First-principles data

Calculations on VCrO4-III with r²SCAN+U yield a theoretical E_g of 2.44 eV. As measured, it has a band gap of 2.62 eV (orthorhombic VCrO4-type (phase III), powder, 300 K, optical absorption).
Calculations on NaCl-type GaN with HSE06 yield a theoretical E_g of 1.90 eV. As measured, GaN (P63mc) has a band gap of 3.3 eV (298 K).
With HSE06, we obtain for 4H-SiC (P63mc) a theoretical E_g of 3.14 eV. Measurements on it find a band gap of 3.26 eV (4H, 300 K).
With DD-r²SCANH with spin-orbit coupling, we obtain for K2Sb4S7 (C2/c) a theoretical E_g of 2.38 eV.